Computed values

Compound & Symmetry & System & experiment & Method & Remark & Result \\
\hline
Pd$_3$Li & No. 221 & same cell size and shape as Pd$_3$Sn & - & DFT (PBE) & - & bulk modulus 60 GPa \\
ZrHfSi$_2$ & No. 47 & - & - & DFT (PBE) & - & mean atomic volume 18.0 A^3/atom \\
TaNiGa2 & I4/mmm & - & - & SevenNet-l3i5 (machine-learned potential) & without LO-TO splitting & top zone-centre optical mode 198 cm^-1 \\
HfTaC & No. 156 & - & - & SevenNet-l3i5 (machine-learned potential) & doubtful: the cell is unstable against strain in DFT & bulk modulus 198 GPa \\
La$_2$NiIn$_5$Ga$_5$ & No. 119 & under biaxial strain of +1.6% in the (001) plane, other dimensions fixed & - & SevenNet-0 (machine-learned potential) & - & energy relative to the unstrained structure 3.692 meV atom⁻¹; mean biaxial stress (tension positive) 1.519 GPa \\
Sb$_2$Se$_2$Te & - & 2D sheet, in-plane uniaxial ε = +0.75%, ⊥ shortest lattice translation & - & HSE06@PBE & - & electron affinity 4.54 eV \\
WC-type MoN & No. 187 & +0.8% biaxial strain parallel to (0001) & - & PET-MAD-S 1.6 (machine-learned potential) & - & frequency of the lowest Γ-point optical mode (negative values denote imaginary frequencies) 304.3 cm^-1 \\
ZrSn$_3$S$_8$ & No. 166 & - & - & MACE-MPA-0 (machine-learned potential) & - & bulk modulus 37 GPa \\
LiAlI4 & I41md & - & - & PBE+D3(BJ) & - & energy relative to the ordered P$\bar{4}$m2 structure -149.2 meV atom⁻¹ \\
InAlN$_2$ & No. 156 & external pressure of 20 GPa & Al0.5In0.5N (alloy, wurtzite, P63mc): optical gap 2.56 eV (film, sputtered on sapphire, degenerate n-type 10^20-10^21 cm-3, Burstein-Moss shifted) & HSE06@PBE & - & calculated lowest direct band-gap energy E$_{dir}$ 2.381 eV \\
Sc$_4$InN$_5$ & No. 166 & +1.5% biaxial strain parallel to (0001) & - & DFT (PBEsol) & - & calculated E$_g$ 0.45 eV \\
Ge$_3$N$_2$P$_2$ & No. 6 & - & - & SevenNet-0 (machine-learned potential) & without LO-TO splitting & top zone-centre optical mode 633 cm^-1 \\
Hf$_2$SnGeO$_8$ & No. 35 & - & - & MACE-MPA-0 (machine-learned potential) & - & frequency of the lowest Γ-point optical mode (negative values denote imaginary frequencies) 104.6 cm^-1 \\
NbWReS$_6$ & - & 2D sheet, in-plane uniaxial ε = +1%, ⊥ shortest lattice translation & - & DFT (LDA) & - & ionization potential 5.97 eV \\
tausonite (SrTiO$_3$) & - & +1.5% biaxial strain parallel to (001) & unstrained SrTiO3 (Pm-3m): volume 11.85 Å³/atom (diffraction) & DFT (r2SCAN) & - & mean atomic volume 12.3 A^3/atom \\
Li$_4$AgInSi$_2$ & No. 166 & - & - & PET-OMat-S (machine-learned potential) & - & frequency of the lowest Γ-point optical mode (negative values denote imaginary frequencies) 47.73 cm^-1 \\
Zn$_2$Cd$_2$Se$_3$Te & No. 156 & - & - & PBE+D3(BJ) & - & calculated E$_g$ 0.61 eV \\
LaHg$_2$ & No. 191 & - & - & DFT (LDA) & - & density of electronic states g(E) within roughly 0.2 eV on either side of the Fermi level 0.678 states/eV per atom; avg. Fermi velocity v$_F$ 5.605 10⁵ m/s \\
Mg4ZrSnO8 & P2/m & +4.5% biaxial strain in the (001) plane & - & LAK & - & effective mass of electrons 0.40 m0 \\
Ta2HfMoSe8 & P3m1, #156 & - & - & DFT (r2SCAN) & - & density of electronic states g(E) within roughly 0.4 eV on either side of the Fermi level 0.396 states/eV per atom \\
In4P3As & Cm & - & - & AM05 & doubtful: it includes the strain energy of another functional's geometry & formation energy from the elements -0.21 eV atom⁻¹ \\
Pb$_2$ZrSnO$_6$ & No. 25 & - & - & PBE0@PBE & - & calculated E$_g$ 4.08 eV \\
RuNi2Si6 & P-3m1 & - & - & DFT (LDA) & - & density of electronic states g(E) within roughly 0.2 eV on either side of the Fermi level 0.258 states/eV per atom \\
BaSnCO & P3m1 & - & - & PW91 & doubtful & density of electronic states g(E) within roughly 0.2 eV on either side of the Fermi level 0.024 states/eV per atom \\